Comparing methods with experiment: volume

C12H24HgI2O6 (C2/m)
- calculated, r²SCAN+rVV10: 10.09 Å³/atom
- expt.: 10.70 Å³/atom (293 K, diffraction)

K3CeP2S8 (P21/c)
- calculated, r²SCAN+rVV10: 25.74 Å³/atom
- calculated, r2SCAN: 26.84 Å³/atom
- calculated, PBEsol: 25.63 Å³/atom
- expt.: 26.32 Å³/atom (diffraction)

La3Re2O10 (C2/m)
- calculated, SevenNet-l3i5 (machine-learned potential): 13.7 Å³/atom
- calculated, PBE: 13.64 Å³/atom
- calculated, r2SCAN: 13.34 Å³/atom
- expt.: 13.31 Å³/atom (diffraction)

Ba3BPS7 (Pnma)
- calculated, r²SCAN+rVV10: 25.55 Å³/atom
- expt.: 25.57 Å³/atom (298 K, diffraction)

ZnN4H8Cl2 (C2/m)
- calculated, r2SCAN: 9.385 Å³/atom
- calculated, r²SCAN+D4: 9.26 Å³/atom
- calculated, PBEsol: 9.174 Å³/atom
- expt.: 9.44 Å³/atom (diffraction)

heteromorphite (Pb7Sb8S19)
- calculated, r²SCAN+rVV10: 25.57 Å³/atom
- expt.: 25.47 Å³/atom (diffraction)

C13H9BrN2O2S (P21/c)
- calculated, HSE06+D3: 11.23 Å³/atom
- calculated, rVV10: 10.74 Å³/atom
- calculated, r²SCAN+D3(BJ)-ATM: 10.92 Å³/atom
- expt.: 11.37 Å³/atom (294 K, diffraction)

Sb5O7I (P21/c)
- calculated, PBE0: 20.6 Å³/atom
- calculated, HSE06: 20.76 Å³/atom
- calculated, LDA: 17.55 Å³/atom
- expt.: 19.20 Å³/atom (diffraction)

TlSb (Pm-3m)
- calculated, LDA: 26.69 Å³/atom
- calculated, r²SCAN+rVV10: 28.29 Å³/atom
- expt.: 28.76 Å³/atom (diffraction)

ZrF4 (P42/m)
- calculated, r2SCAN: 12.11 Å³/atom
- expt.: 12.04 Å³/atom (293 K, diffraction)

C12H7N3OS (Cc)
- calculated, r²SCAN+rVV10: 10.96 Å³/atom
- expt.: 11.79 Å³/atom (298 K, diffraction)

pyroxmangite (MnSiO3)
- calculated, r²SCAN+U: 11.59 Å³/atom
- expt.: 11.60 Å³/atom (diffraction)

C3H6F3O3SSe2 (P-1)
- calculated, r²SCAN+rVV10: 12.23 Å³/atom
- expt.: 12.73 Å³/atom (173 K, diffraction)

C14H10N4O4 (P-1)
- calculated, r²SCAN+D3(BJ)-ATM: 10.22 Å³/atom
- calculated, PET-MAD-S 1.6+D3(BJ) (machine-learned potential): 10.29 Å³/atom
- calculated, r²SCAN+D3(BJ): 10.12 Å³/atom
- expt.: 10.53 Å³/atom (298 K, diffraction)

Sr3Fe2O5Cl2 (I4/mmm)
- calculated, PBE: 15.99 Å³/atom
- calculated, r2SCAN: 15.49 Å³/atom
- calculated, r²SCAN+rVV10: 15.23 Å³/atom
- expt.: 15.40 Å³/atom (diffraction)
- expt.: 15.31 Å³/atom (diffraction)

AlB2-type WB2 (P6/mmm)
- calculated, HSE06: 8.676 Å³/atom
- calculated, PBE: 8.86 Å³/atom
- calculated, LDA: 8.537 Å³/atom
- expt.: 8.03 Å³/atom (diffraction)